Simulation summary

Formula & Space group & Case & Method & Remark & Result & observed \\
\hline
GaAl$_{3}$N$_{4}$ & P3m1 & B substitutional on Ga, 1 in 4 & HSE03 & - & calculated largest energy gap near the Fermi level 4.332 eV; calculated ε(lowest unoccupied) − ε(highest occupied) 4.332 eV & Al0.75Ga0.25N (alloy, wurtzite, P63mc): band gap 5.25 eV (film, 300 K, deep-UV photoluminescence) \\
HfSnO$_{4}$ & Cmmm & - & r²SCAN+rVV10 & - & calculated minimum direct band gap 3.075 eV & - \\
InVC$_{2}$(10$\bar{1}$0) surface & P6$_{3}$mc & 14.8 Å film & optB88-vdW & doubtful: it includes the strain energy of another functional's geometry & specific surface energy 1.71 J/m^2 & - \\
Li3La3Si4 & Amm2 & - & MACE-MPA-0 (machine-learned potential) & - & volume 23.8 Å^3/atom & - \\
Nb2AsP & Imm2 & (010) surface, 5.1 Å film & LDA & - & work function 4.66 eV & - \\
W$_{3}$MoSi$_{8}$ & P2/m & neutral vacant Si site (site 1 of 4), 24-atom cell, from the pure elements & GGA-PBEsol & - & formation energy 3.08 eV & - \\
Ga$_{4}$Al$_{3}$As$_{7}$ & R3m & neutral vacant As site (site 6 of 7), 56-atom cell, from the pure elements & LDA & doubtful: it includes the strain energy of another functional's geometry & formation energy 3.98 eV & - \\
Mg$_{2}$La$_{12}$InPb & P1 & - & GGA-PBE & - & volume 33.9 Å^3/atom & - \\
TiMoN$_{2}$ & P3m1 & neutral vacant N site (site 1 of 4), 32-atom cell & GGA-PBEsol & - & mean density of states in a window of roughly ±0.4 eV centred on E$_{F}$ 0.487 states/eV per atom & - \\
CaMnSi & P4/nmm & Al substituting for Si, 12.5% Al & rVV10 & - & mean density of states in a window of roughly ±0.4 eV centred on E$_{F}$ 0.770 states/eV per atom; spin polarization near the Fermi level -15.18 %; total spin magnetic moment of the cell 13.6 μ_B; largest atomic spin magnetic moment 1.998 μ_B & - \\
Ti$_{2}$Se$_{2}$STe & P3m1 & - & rev-vdW-DF2 & doubtful: it includes the strain energy of another functional's geometry & heat of formation -0.98 eV per atom & - \\
K$_{2}$HgO$_{2}$(100) surface & I4/mmm & 5.8 Å film & PBE+D3(BJ) & - & valence band maximum below the vacuum level 3.02 eV & - \\